Simulation summary

According to AM05, Sc2NiBi intermetallic in Amm2, orthorhombic has an electronic DOS in a window of about ±0.2 eV centered on the Fermi energy of 0.653 states/eV per atom and a ⟨v_F⟩ of 2.787 10⁵ m/s.

At the r²SCAN+SOC level, MoRu intermetallic in P-6m2, hexagonal shows a volume per atom of 14.5 Å³/atom.

According to DFT-LDA, V2CGa in R-3m has an electronic DOS in a window of about ±0.2 eV centered on the Fermi energy of 0.620 states/eV per atom and a ⟨v_F⟩ of 3.149 10⁵ m/s.

In experiments on unstrained ZnAl2O4 (Fd-3m), the volume is 9.44 Å³/atom (diffraction). According to optB86b-vdW, ZnAl2O4 spinel in Fd-3m (-1.5% uniaxial strain along [111]) has a volume per atom of 9.5 Å³/atom.

At the DFT (PBEsol) level, YZr2Al intermetallic in P4/mmm, tetragonal shows an electronic DOS in a window of about ±0.2 eV centered on the Fermi energy of 0.789 states/eV per atom, a G_VRH of 48.71 GPa, a Young's modulus (Voigt–Reuss–Hill average) of 122.5 GPa, a second-order elastic constant C11 of 133.1 GPa, a second-order elastic constant C12 of 72.40 GPa and a second-order elastic constant C13 of 56.85 GPa.

At the r2SCAN meta-GGA level, Rb2ZrCl2Br4 in C2/m, monoclinic (+1% [010] uniaxial strain) (remark: without LO-TO splitting) shows a top zone-centre optical mode of 306 cm-1.

At the RPA@r²SCAN level, niobium ruthenium arsenide (NbRuAs) in F-43m, cubic shows an E_form of -0.53 eV per atom.

At the HSE06+D3(BJ) level, LaY2F3At6 in Cm, monoclinic shows a calculated bandgap of 2.83 eV.

At the HSE06 hybrid DFT level, BaSrCdB2O6 in Cm shows a mean bond length at the Ba site for 9-fold coordination of 2.793 Å and a mean bond length at the Sr site for 9-fold coordination of 2.732 Å.

According to SevenNet-0 (machine-learned potential), tantalum niobium germanide (TaNbGe) in Fmmm, orthorhombic (-2% [001] uniaxial strain) has a softest optical mode frequency at q = 0 (negative if unstable) of 64.98 cm-1.

At the DFT (PBEsol) level, wurtzite magnesium selenide (biaxially strained by -4.5% in the (10-10) plane) (remark: without LO-TO splitting) shows a top zone-centre optical mode of 300 cm-1.

According to DFT (PBEsol), Mg3ZnSe4 in I-42m has a Debye temperature (elastic) of 245.3 K.